Calculated properties

CaGa2 [P63/mmc, #194]
functional: r2SCAN meta-GGA
formation energy per atom: -0.60 eV atom⁻¹
observed: formation enthalpy -116 kJ/mol, or -0.402 eV per atom (give or take 0.05, at 298 K, by liquid-gallium solution calorimetry)

Heusler Co2MnSi, Al at infinite dilution
functional: r2SCAN meta-GGA
remark: it replaces Si; with a chemical potential of -1.51 eV for the replaced atom
enthalpy of solution from the pure element: -1.13 eV

ordered ZnSe0.875S0.125(110) surface [F-43m, #216], outermost layer Zn4Se4, subsurface Zn4Se3S, from the bulk band edges
functional: r2SCAN meta-GGA
conduction band minimum below the vacuum level: 4.08 eV

Cd2TeSe [P-4m2], Se on Te's site, in the growth that favours it most
functional: r2SCAN+rVV10 with HSE06 band edges
charge-state 0 formation energy (E_F at the VB maximum): -0.04 eV

zinc-blende Si0.5Ge0.5, Ge monovacancy paired with a B-on-Si substitution, an ordered alloy
functional: r2SCAN meta-GGA
remark: B_Si–v_Ge(-1) can rearrange into a lower defect; B_Si–v_Ge(-2) can rearrange into a lower defect
(−/2−) CTL above the VBM: 0.77 eV

W3O8 [Pbam], neutral O vacancy, site 4g at 0.11 0.99 0, O-rich
functional: r2SCAN+U
unrelaxed defect formation energy: 5.52 eV
change in net magnetic moment: 0.1 μ_B

MgBe2Te3 [Cc, #9], Be monovacancy, site 4a at 0.5 0.24 0.99, in the growth that favours it most
functional: r2SCAN+rVV10 with HSE06 band edges
remark: further charges may be stable
charge-state -1 formation energy (E_F at the VB maximum): 2.17 eV
charge-state -2 formation energy (E_F at the VB maximum): 3.37 eV

Sr3ZnPtO6 [R-3c, #167], Zn monovacancy, in the growth that favours it most
functional: r2SCAN with HSE06 band edges
remark: further charges may be stable
charge-state -1 formation energy (E_F at the VB maximum): 2.64 eV
charge-state -2 formation energy (E_F at the VB maximum): 4.06 eV

MgMo2O7 (magnesium dimolybdate) [P21/c, #14], (001) surface, outermost layer O, subsurface a half-occupied layer of O and Mo
functional: r2SCAN meta-GGA
outward relaxation of surface O atoms relative to the slab center: 0.04 Å

ordered Mg0.75Zn0.25Br2 [R-3m, #166]
functional: r2SCAN+rVV10
vertical distance between the top and bottom atoms of a layer: 3.01 Å
lattice strain on going from bulk to free-standing monolayer: 0.0 %
interlayer spacing in the crystal: 6.27 Å
minimum interatomic separation between neighbouring layers: 3.92 Å

ScIn(AsO4)2 [I-4m2], (100) surface, ending in 2 O over ScInAs2O4
functional: r2SCAN meta-GGA
outward relaxation of surface O atoms relative to the slab center: -0.01 Å

Sr2(NO3)(OH)3 [P-62m], Sr vacancy
functional: r2SCAN with HSE06 band edges
number of unpaired electrons in the +1 charge state: 1
number of unpaired electrons in the 0 charge state: 0.00
number of unpaired electrons in the -1 charge state: 1
number of unpaired electrons in the -2 charge state: 0.00

rock-salt yttrium bismuthide(111) surface [Fm-3m, #225], outermost layer a half-occupied layer of Bi, subsurface Y
functional: r2SCAN+rVV10
surface energy per unit area: 1.50 J/m2

orthorhombic calcium bismuth tantalate, O monovacancy, site 4a at 0 0.33 0.43
functional: r2SCAN with HSE06 band edges
remark: further charges may be stable
(2+/+) CTL above the VBM: 3.69 eV
(2+/+) CTL below the CBM: 0.56 eV
(+/0) CTL above the VBM: 4.02 eV
(+/0) CTL below the CBM: 0.23 eV

zinc-blende gallium antimonide, Ga monovacancy paired with a Te-on-Sb substitution
functional: r2SCAN meta-GGA
minimum computed energy of the pair at 5.09 Å relative to the pair at its shortest separation (total charge -2): 0.49 eV

AuAsO4 [C2/c], Mo on As's site
functional: r2SCAN with HSE06 band edges
number of unpaired electrons in the +1 charge state: 0.00
number of unpaired electrons in the 0 charge state: 1
number of unpaired electrons in the -1 charge state: 0.00

YSc2In3Se6(131) surface [C2/m, #12], outermost layer 2 Se, subsurface YSc2In3Se2
functional: r2SCAN+rVV10
surface energy per unit area: 0.48 J/m2

BaCa5Te6 [C2/m, #12], Te monovacancy, site 8j at 0.24 0.33 0.74, in the growth that favours it most
functional: r2SCAN+rVV10 with HSE06 band edges
remark: further charges may be stable
ΔH_f (E_F = E_VBM + E_g/2): -0.16 eV

Cr3O8 [P-1, #2]
functional: HSE06 hybrid DFT
calculated single-layer band gap: 1.99 eV

ordered In0.25Al0.75As [P-43m, #215], Al self-interstitial
functional: r2SCAN with HSE06 band edges
remark: further charges may be stable
number of unpaired electrons in the +3 charge state: 0.00
number of unpaired electrons in the +2 charge state: 1
number of unpaired electrons in the +1 charge state: 0.00

Sr2YSbO6 [R-3], (10-14) surface, ending in O over O and Sr2YSbO2
functional: r2SCAN meta-GGA
energy of occupied surface states above the valence band maximum: 0.63 eV
unoccupied surface-state depth (E_c − E_ss): 1.18 eV
half the trace of the surface stress tensor (tensile positive): 0.7 N/m

baddeleyite-type hafnium oxide, N interstitial paired with a Sn-on-Hf substitution
functional: r2SCAN meta-GGA
remark: N_i(-3) can rearrange into a lower defect; the host may rearrange around N_i(-3); N_i can rearrange into a lower defect
association energy for Sn_{Hf}^× + N_{i}′′′ -> (Sn_{Hf}–N_{i})′′′ (energy cost of separating the pair): 0.15 eV

zinc-blende BP [F-43m], (100) surface, ending in half a plane of P over B, from the bulk band edges
functional: r2SCAN meta-GGA
ionisation energy: 5.95 eV

HfZrO4 [Cmmm], Si on Zr's site
functional: HSE06 hybrid DFT
(4+/+) CTL above the VBM: 0.72 eV
(4+/+) CTL below the CBM: 4.58 eV
(+/0) CTL above the VBM: 0.75 eV
(+/0) CTL below the CBM: 4.56 eV